First-principles data

According to DFT-PBEsol, full-Heusler MnCo2Sb (remark: without LO-TO splitting) has a highest Γ-point phonon frequency of 240 cm^-1.

At the DFT-HSE06 level, LuScV2O8 (I-4m2) shows a Γ-point frequency of the computational cell's topmost phonon branch of 964.4 cm^-1 and an E_mix (ref. ScVO4 and LuVO4, both I41/amd) of 9.093 meV/atom.

According to DFT-HSE06, Sr2PtZn3 (R-3m) (remark: without LO-TO splitting) has a highest Γ-point phonon frequency of 147 cm^-1.

According to BEEF-vdW, SnGeSi (C2/m) (-2.4% biaxial strain in the (100) plane, other dimensions held) has an electronic DOS in a window of about ±0.2 eV centered on the Fermi energy of 0.032 states/eV per atom, an energy relative to the unstrained structure of 14.07 meV/atom and a mean in-plane normal stress in the tension-positive convention of -3.646 GPa.

According to DFT-HSE06, SnHfO4 (Pmmm) (on the lattice of SnGeO4) has a softest optical mode frequency at q = 0 (negative if unstable) of -151.6 cm^-1.

According to DFT-HSE06, BiGaF6 (R-3) (-0.5% biaxial strain in the (11-20) plane) (remark: without LO-TO splitting) has a highest Γ-point phonon frequency of 603 cm^-1.

At the DFT-r2SCAN level, ZrAu (Pmma) shows a volume per atom of 19.5 Å³ per atom.

According to MS-PBEl, beta-TiBr3 (P63/mcm) (remark: doubtful: the k-mesh, or the interpolation on it, may be too coarse) has a magnetic moment per atom of 0.04 μB per atom.

At the PET-OMAD-S (machine-learned potential) level, BaCaPtGa (R3m) (remark: without LO-TO splitting) shows a highest Γ-point phonon frequency of 195 cm^-1.

At the r2SCAN+SOC level, Sc4Ta4Sn3Ge (I4mm) shows an electronic DOS in a window of about ±0.4 eV centered on the Fermi energy of 0.707 states/eV per atom.

At the GFN1-xTB (tight binding) level, ordered Sn0.25Si0.75 (Cmcm) (-0.75% biaxial strain in the (100) plane) shows an energy relative to the unstrained structure of 1.003 meV/atom and a mean in-plane normal stress in the tension-positive convention of -0.796 GPa.

At the SevenNet-l3i5 (machine-learned potential) level, CaB2O4 (Cccm) shows a volume per atom of 9.9 Å³ per atom. When CaB2O4 (Pccn) is measured, the volume is 10.35 Å³/atom (diffraction).

At the DFT-r2SCAN level, MAX-phase Ti2AlN (-0.5% biaxial strain in the (0001) plane) shows a softest optical mode frequency at q = 0 (negative if unstable) of 108.7 cm^-1.

At the DFT-PBEsol level, Ga4SnBi2Se (I-42m) shows a bulk modulus B_0 of 44 GPa.

At the DFT-HSE06 level, ScAgCuSn (F-43m) shows a softest optical mode frequency at q = 0 (negative if unstable) of 106.3 cm^-1.

At the DFT-PBEsol level, SrSbS2Cl (C2/m) shows a Hill shear modulus of 11.88 GPa, a VRH Young's modulus of 31.01 GPa, a Poisson's ratio ν_H in the Hill approximation of 0.305, a longitudinal wave speed c_L in a polycrystal of 3.392 km/s and an aggregate shear-wave velocity V_S of 1.795 km/s.